Compound  Space group  Theory  Mean atomic volume [Å³ per atom]  experiment
Lu₇Y₈VO₃₂  Cm, monoclinic  DFT-r2SCAN  12.3  -
Al₄Fe₅  I4/mmm, tetragonal  DFT-r2SCAN  12.9  -
Y₂O₂Te  I4/mmm, tetragonal  DFT-r2SCAN  19.2  -
Sc₃S  Cmcm, orthorhombic  r2SCAN+rVV10  19.8  -
delta-Pd2Al3  P-3m1  DFT-r2SCAN  15.9  -
AgTbBaTe₃  Cmcm, orthorhombic  r2SCANh  32.8  -
RbB₃O₅  P2₁2₁2₁, orthorhombic  DFT-r2SCAN  12.8  volume 12.39 Å³/atom (diffraction)
IrSc₃C₄  C2/m, monoclinic  DFT-r2SCAN  11.6  volume 11.57 Å³/atom (diffraction)
Ga₄Pt₄Ac₃  Immm, orthorhombic  DFT-r2SCAN  22.9  -
Sn₃TeS₂  P3̄m1, trigonal  vdW-DF3-opt2  26.8  -
Y2CS  R-3m  r2SCAN+rVV10  18.9  -
Sn₂LiP₃  Cmc2₁, orthorhombic  DFT-r2SCAN  24.4  -
Ti6ZnSb  Pm-3  DFT-PBEsol  16.4  -
Hf2CN  R-3m  r2SCAN+rVV10  12.0  -
AgCu2PTe4  I-42m  r2SCAN+rVV10  26.6  -
VTaCa₂O₆  P2₁/m, monoclinic  r2SCAN+U  11.7  -
HfGe  Immm, orthorhombic  DFT-r2SCAN  21.0  -
zircon-type CrYO₄  -  DFT-r2SCAN  13.2  volume 13.17 Å³/atom (diffraction)
stannite Cu2CdSiTe4  I-42m  r2SCAN+rVV10  27.6  -
orthorhombic perovskite VScO₃  -  DFT-HSE06  10.3  -
HgPd₃Ca₃  Cmcm, orthorhombic  DFT-r2SCAN  23.0  -
Mg2Zr2Ag  I4/mmm  DFT-r2SCAN  21.1  -
K₂GeTe₃  C2/m, monoclinic  DFT-r2SCAN  40.0  -
Sc2BiS  Pnma  DFT-r2SCAN  22.9  -